| compound | symmetry | experimental value | functional | volume [A^3/atom] |
|---|---|---|---|---|
| ZnCu3Sr3H | R3m, no. 160 | - | r2SCAN meta-GGA | 23.8 |
| PtPdMg2 | P4/mmm, no. 123 | - | r2SCAN meta-GGA | 15.6 |
| K2HBr5 | Fmmm | - | r2SCAN+rVV10 | 30.3 |
| Y4SiAs2Br | I4/mmm, no. 139 | - | r2SCAN meta-GGA | 24.8 |
| BeGeN2 | Cmmm | - | HSE06 hybrid DFT | 9.5 |
| Cs3Rh6Pb2Bi4 | I4/mmm | - | r2SCAN meta-GGA | 29.5 |
| Re2NbTi | Fm-3m, no. 225 | - | r2SCAN meta-GGA | 15.6 |
| CdErCsTe3 | Cmcm, no. 63 | volume 36.59 Å³/atom (293 K, diffraction) | r2SCAN meta-GGA | 37.9 |